formula; symmetry; system; lab value; functional; result
clinopyroxene MgGeO3; C2/c; -; -; hybrid DFT (HSE06); κL along the highest-κL direction (BTE, HSE06, 300 K) 15.85 W m⁻¹ K⁻¹
ZrGeO4; I41/a; temperature: 300; -; hybrid DFT (HSE06); "κL along the highest-κL direction (BTE, HSE06, 300 K) 14.99 W m⁻¹ K⁻¹; κL,avg (300 K, isotopically pure, BTE, HSE06) 13.36 W m⁻¹ K⁻¹; 4-phonon scattering normalised by total scattering for heat-transporting modes at 300 K (phonon Boltzmann equation, HSE06 hybrid DFT) 2.1 %; phonon mean free path at 50% cumulative lattice thermal conductivity at 300 K (BTE, HSE06) 32.7 nm; aa component of the lattice thermal conductivity tensor at 300 K (phonon Boltzmann equation, DFT-HSE06) 14.99 W m⁻¹ K⁻¹; lattice thermal conductivity along the b axis at 300 K from the Boltzmann transport equation with HSE06 14.99 W m⁻¹ K⁻¹"
Ga₂Mg₂S₅; P-3m1, #164; temperature: 300; -; HSE06+D3; "κL along the highest-κL direction (BTE, HSE06, 300 K) 16.22 W m⁻¹ K⁻¹; κL,avg (300 K, isotopically pure, BTE, HSE06) 11.90 W m⁻¹ K⁻¹; 4-phonon scattering normalised by total scattering for heat-transporting modes at 300 K (phonon Boltzmann equation, HSE06 hybrid DFT) 7.3 %; phonon mean free path at 50% cumulative lattice thermal conductivity at 300 K (BTE, HSE06) 48.6 nm; aa component of the lattice thermal conductivity tensor at 300 K (phonon Boltzmann equation, DFT-HSE06) 16.22 W m⁻¹ K⁻¹; lattice thermal conductivity along the b axis at 300 K from the Boltzmann transport equation with HSE06 16.22 W m⁻¹ K⁻¹"
zincblende aluminium phosphide; -; -; -; hybrid DFT (HSE06); κL along the highest-κL direction (BTE, HSE06, 300 K) 106.06 W m⁻¹ K⁻¹
scheelite SrWO4; I41/a; temperature: 300; thermal conductivity = 3.133 W/(m K) (in the basal plane, 303.15 K, laser flash diffusivity with DSC specific heat); hybrid DFT (HSE06); "κL along the highest-κL direction (BTE, HSE06, 300 K) 2.60 W m⁻¹ K⁻¹; κL,avg (300 K, isotopically pure, BTE, HSE06) 2.58 W m⁻¹ K⁻¹; 4-phonon scattering normalised by total scattering for heat-transporting modes at 300 K (phonon Boltzmann equation, HSE06 hybrid DFT) 7.4 %; phonon mean free path at 50% cumulative lattice thermal conductivity at 300 K (BTE, HSE06) 14.7 nm; aa component of the lattice thermal conductivity tensor at 300 K (phonon Boltzmann equation, DFT-HSE06) 2.60 W m⁻¹ K⁻¹; lattice thermal conductivity along the b axis at 300 K from the Boltzmann transport equation with HSE06 2.60 W m⁻¹ K⁻¹"
AlYSe₃; Pm, #6; temperature: 300; -; hybrid DFT (HSE06); "κL along the highest-κL direction (BTE, HSE06, 300 K) 2.75 W m⁻¹ K⁻¹; κL,avg (300 K, isotopically pure, BTE, HSE06) 1.58 W m⁻¹ K⁻¹; 4-phonon scattering normalised by total scattering for heat-transporting modes at 300 K (phonon Boltzmann equation, HSE06 hybrid DFT) 17.0 %; phonon mean free path at 50% cumulative lattice thermal conductivity at 300 K (BTE, HSE06) 11.3 nm; aa component of the lattice thermal conductivity tensor at 300 K (phonon Boltzmann equation, DFT-HSE06) 0.76 W m⁻¹ K⁻¹; lattice thermal conductivity along the b axis at 300 K from the Boltzmann transport equation with HSE06 2.75 W m⁻¹ K⁻¹"
ordered Ge₀.₁₂₅Si₀.₈₇₅; P-43m, #215; -; -; hybrid DFT (HSE06); κL along the highest-κL direction (BTE, HSE06, 300 K) 70.88 W m⁻¹ K⁻¹
Ga₃BO₆; Pnma, #62; temperature: 300; -; hybrid DFT (HSE06); "κL along the highest-κL direction (BTE, HSE06, 300 K) 5.27 W m⁻¹ K⁻¹; κL,avg (300 K, isotopically pure, BTE, HSE06) 4.74 W m⁻¹ K⁻¹; 4-phonon scattering normalised by total scattering for heat-transporting modes at 300 K (phonon Boltzmann equation, HSE06 hybrid DFT) 7.8 %; phonon mean free path at 50% cumulative lattice thermal conductivity at 300 K (BTE, HSE06) 20.8 nm; aa component of the lattice thermal conductivity tensor at 300 K (phonon Boltzmann equation, DFT-HSE06) 4.15 W m⁻¹ K⁻¹; lattice thermal conductivity along the b axis at 300 K from the Boltzmann transport equation with HSE06 4.53 W m⁻¹ K⁻¹"
SnTi₃O₈; P2, #3; -; -; hybrid DFT (HSE06); κL along the highest-κL direction (BTE, HSE06, 300 K) 9.07 W m⁻¹ K⁻¹
GaBiO₃; Pcca, #54; temperature: 300; -; hybrid DFT (HSE06); "κL along the highest-κL direction (BTE, HSE06, 300 K) 4.26 W m⁻¹ K⁻¹; κL,avg (300 K, isotopically pure, BTE, HSE06) 2.92 W m⁻¹ K⁻¹; 4-phonon scattering normalised by total scattering for heat-transporting modes at 300 K (phonon Boltzmann equation, HSE06 hybrid DFT) 13.2 %; phonon mean free path at 50% cumulative lattice thermal conductivity at 300 K (BTE, HSE06) 10.7 nm; aa component of the lattice thermal conductivity tensor at 300 K (phonon Boltzmann equation, DFT-HSE06) 4.26 W m⁻¹ K⁻¹; lattice thermal conductivity along the b axis at 300 K from the Boltzmann transport equation with HSE06 2.77 W m⁻¹ K⁻¹"
chalcopyrite copper gallium selenide; I-42d, #122; temperature: 300; -; hybrid DFT (HSE06); "κL along the highest-κL direction (BTE, HSE06, 300 K) 7.80 W m⁻¹ K⁻¹; κL,avg (300 K, isotopically pure, BTE, HSE06) 7.09 W m⁻¹ K⁻¹; 4-phonon scattering normalised by total scattering for heat-transporting modes at 300 K (phonon Boltzmann equation, HSE06 hybrid DFT) 13.6 %; phonon mean free path at 50% cumulative lattice thermal conductivity at 300 K (BTE, HSE06) 233.9 nm; aa component of the lattice thermal conductivity tensor at 300 K (phonon Boltzmann equation, DFT-HSE06) 6.66 W m⁻¹ K⁻¹; lattice thermal conductivity along the b axis at 300 K from the Boltzmann transport equation with HSE06 6.66 W m⁻¹ K⁻¹"
Ca₂PF; Pmmn, #59; -; -; hybrid DFT (HSE06); κL along the highest-κL direction (BTE, HSE06, 300 K) 7.04 W m⁻¹ K⁻¹